{"formula": "ordered Cd0.5Hg0.5Te", "sg": "P3m1", "xc": "PBE+D3(BJ)", "theoretical band gap [eV]": 0.00}
{"formula": "CuBiH4", "sg": "Cmmm", "case": "P = 4 GPa", "xc": "optB88-vdW", "theoretical band gap [eV]": 0.00}
{"formula": "NbTa2Si6", "sg": "C222", "xc": "BLYP", "theoretical band gap [eV]": 0.00}
{"formula": "Li2AuGa", "sg": "F-43m", "case": "P = 15 GPa", "xc": "MS2", "theoretical band gap [eV]": 0.00}
{"formula": "SrPbCuO3", "sg": "Imm2", "case": "at 2.5 GPa", "xc": "PBE+D3", "theoretical band gap [eV]": 0.00}
{"formula": "CsCaI2Br", "sg": "Pmmm", "xc": "DFT-PBEsol", "theoretical band gap [eV]": 3.55}
{"formula": "Hf2ZrVO8", "sg": "Cmmm", "case": "-2.4% equibiaxial strain in (001)", "xc": "hybrid DFT (HSE06)", "theoretical band gap [eV]": 2.78}
{"formula": "RuCrCN", "sg": "P6_3mc", "case": "P = 5 GPa", "xc": "DFT (LDA)", "theoretical band gap [eV]": 0.00}
{"formula": "ZrTiO4", "sg": "P-4m2", "xc": "DFT-PBE", "theoretical band gap [eV]": 2.43, "measured": "ZrTiO4 (alloy, Pbcn): band gap = 3.65 eV (diffuse reflectance at room temperature)"}
{"formula": "ordered Sn0.5Si0.5As", "sg": "P3m1", "xc": "DFT (LDA)", "theoretical band gap [eV]": 0.00}
{"formula": "ordered Mg0.75Zn0.25O", "sg": "Pm-3m", "case": "shear strain of +3.6% between the [001] and [110] directions", "xc": "GW (G0W0@PBE)", "theoretical band gap [eV]": 4.21}
{"formula": "LiCrS2", "sg": "P-3m1", "xc": "DFT-PBEsol", "remark": "not the ground state", "theoretical band gap [eV]": 0.42}